Computed values

At the EAM (force field) level, L12 PtCu<sub>3</sub> (ε<sub>biax</sub> = +1% in the (110) plane) shows a cell volume per atom of 11.9 A^3/atom. According to hybrid DFT (HSE06), Pd2AuTe6 (P-31m) (P-31m-ordered, unlike-pair fraction 33%) has a mean density of states in a window of roughly ±0.4 eV centred on E<sub>F</sub> of 0.450 states/eV per atom. According to MS-B86bl, Ru2AgCu5 (P3m1) (+3% uniaxial strain along [0001], other dimensions held) has a computed electronic band gap of 0.00 eV. According to DFT-PBEsol, MgGeSbAs (Ama2) (C2 order with 58% unlike pairs) has a mean density of states in a window of roughly ±0.4 eV centred on E<sub>F</sub> of 0.284 states/eV per atom and a total-energy difference E − E(ordered I212121) of 53.24 meV/atom. According to HSE06+D3, SiI<sub>3</sub>At (Pmn2<sub>1</sub>) (at 4 gigapascals) has a computed min. direct gap of 2.269 eV and a directional harmonic mean hole mass ⟨1/m<sub>h</sub>*⟩⁻¹ of 0.656 m_e. According to PBEsol+D3, InGa<sub>3</sub>P<sub>2</sub>Sb<sub>2</sub> (Cmm2) ([100] axis strained uniaxially by +3%) (remark: doubtful: the gap is so narrow that the bands may be crossed or inverted) has a computed electronic band gap of 0.06 eV. According to MACE-MPA-0 (machine-learned potential), FePt<sub>5</sub> (P4/mmm) has a cell volume per atom of 15.2 A^3/atom. According to DFT-PBEsol, Ga6Se3S2 (R-3m) has a cell volume per atom of 19.3 A^3/atom. According to DFT-PBEsol, Ag<sub>2</sub>NiSn (P4/nmm) has a cell volume per atom of 16.1 A^3/atom. According to rev-vdW-DF2, W4S6TeSe (P1) has a directional harmonic mean hole mass ⟨1/m<sub>h</sub>*⟩⁻¹ of 0.820 m_e. According to MACE-MPA-0+D3(BJ) (machine-learned potential), Hg<sub>2</sub>Zn<sub>4</sub>S<sub>3</sub>Se<sub>3</sub> (P3m1) has a Hill shear modulus of 20.73 GPa, a Hill Young's modulus E<sub>H</sub> of 56.07 GPa, an elastic stiffness coefficient c<sub>11</sub> of 90.95 GPa, an elastic stiffness coefficient c<sub>12</sub> of 51.51 GPa, an elastic stiffness coefficient c<sub>13</sub> of 41.57 GPa and an elastic stiffness coefficient c<sub>33</sub> of 120.0 GPa. According to hybrid DFT (HSE06), YbAu<sub>3</sub>B<sub>2</sub> (P6/mmm) (remark: 4f levels left out) has a computed electronic band gap of 0.00 eV. At the r2SCAN+D3(BJ) level, InBi4Se7 (P-3m1) (-1% biaxial strain in the (0001) plane) shows a cell volume per atom of 28.1 A^3/atom. At the DFT-PBEsol level, MnCo<sub>4</sub>Ga<sub>3</sub> (Pmmm) (ε<sub>biax</sub> = +1.6% in the (100) plane) shows a mean density of states in a window of roughly ±0.2 eV centred on E<sub>F</sub> of 0.540 states/eV per atom, a spin polarisation of the electronic states near the Fermi level of 45.40 %, a highest spin magnetic moment among all atomic sites of 2.815 μB and a ⟨σ<sub>∥</sub>⟩ (tension positive) of 3.192 GPa. According to r2SCAN+D3(BJ), NbW<sub>3</sub>S<sub>4</sub>Se<sub>4</sub> (Imm2) ([001] axis strained uniaxially by +1%) has a mean density of states in a window of roughly ±0.4 eV centred on E<sub>F</sub> of 0.285 states/eV per atom, an E(ε) − E(0) of 1.260 meV/atom and a uniaxial tensile stress (negative in compression) of 1.957 GPa. According to DFT-PBEsol, CoPt<sub>3</sub>Mn<sub>4</sub> (C2/m) (remark: not the ground state) has a cell volume per atom of 13.6 A^3/atom. At the N12-SX level, La4H11F (Cm) shows a computed electronic band gap of 1.84 eV. At the DFT (r2SCAN) level, NbCrMo<sub>2</sub>C<sub>2</sub>N<sub>2</sub> (P-3m1) shows a formation energy per atom of -0.36 eV/atom. According to hybrid DFT (HSE06), Bi4Ti3O12 (I4/mmm) (at 7.5 GPa) has a computed min. direct gap of 3.890 eV. According to SOGGA, ScFeSb (P6<sub>3</sub>mc) (ferromagnetic configuration) has a cell volume per atom of 17.5 A^3/atom. At the DFT (r2SCAN) level, CaCu<sub>2</sub>Te<sub>2</sub> (P-3m1) shows a cell volume per atom of 23.8 A^3/atom. At the MACE-MPA-0 (machine-learned potential) level, YSc<sub>2</sub>SiC (P4/mmm) shows a Hill shear modulus of 73.10 GPa, a Hill Young's modulus E<sub>H</sub> of 175.2 GPa, an elastic stiffness coefficient c<sub>11</sub> of 212.1 GPa, an elastic stiffness coefficient c<sub>12</sub> of 49.49 GPa, an elastic stiffness coefficient c<sub>13</sub> of 39.84 GPa and an elastic stiffness coefficient c<sub>33</sub> of 191.6 GPa. At the r2SCAN-L level, Cr<sub>6</sub>GaGe (Pm-3) shows a mean density of states in a window of roughly ±0.2 eV centred on E<sub>F</sub> of 0.780 states/eV per atom. At the hybrid DFT (HSE06) level, CuCr5Se8 (F-43m) (+2.4% biaxial strain in the (001) plane) shows a highest spin magnetic moment among all atomic sites of 3.543 μB. According to PET-OMAD-S (machine-learned potential), HfZrGe<sub>2</sub>As<sub>2</sub> (P4mm) has a Hill shear modulus of 65.82 GPa, a Hill Young's modulus E<sub>H</sub> of 165.8 GPa, an elastic stiffness coefficient c<sub>11</sub> of 193.3 GPa, an elastic stiffness coefficient c<sub>12</sub> of 83.77 GPa, an elastic stiffness coefficient c<sub>13</sub> of 66.52 GPa and an elastic stiffness coefficient c<sub>33</sub> of 216.0 GPa. At the DFT (r2SCAN) level, TiPdGe (Pnma) shows an a of 6.401 angstrom, a b-axis length of 3.846 angstrom, a cell parameter along the c axis of 7.555 angstrom, a density ρ of 8.105 g cm⁻³, an average distance from each atom to its closest neighbor of 2.524 angstrom and a minimum distance from Ti to its nearest neighbors of 2.656 angstrom. When it is measured, a = 6.371, b = 3.857, c = 7.537 Å (X-ray diffraction, on the paper's own axes). At the r2SCAN+D3(BJ) level, Pt<sub>5</sub>PdS<sub>12</sub> (C2/m) (+1.6% axial strain along [100] at fixed cross-section) (remark: doubtful) shows a directional harmonic mean hole mass ⟨1/m<sub>h</sub>*⟩⁻¹ of 1.158 m_e. According to hybrid DFT (HSE06), Ti<sub>2</sub>NiZn<sub>5</sub> (I4/mmm) (ε<sub>biax</sub> = +1% in the (110) plane) has a cell volume per atom of 14.3 A^3/atom. According to LDA+SOC, NpPt<sub>2</sub>Ge<sub>2</sub> (I4/mmm) (remark: not the ground state) has a computed electronic band gap of 0.00 eV. According to PET-OMat-S (machine-learned potential), VRu<sub>8</sub> (I4/mmm) has a lowest optical-branch frequency at the BZ center (negative for an imaginary mode) of 119.4 cm-1. At the PET-MAD-S 1.6 (machine-learned potential) level, CuTi4Al5 (P4/mmm) shows a bulk modulus B<sub>0</sub> of 115 GPa. At the DFT (LDA) level, InGa<sub>5</sub>P<sub>2</sub>As<sub>4</sub> (P3m1) (remark: doubtful: the gap is so narrow that the bands may be crossed or inverted) shows a computed electronic band gap of 0.08 eV.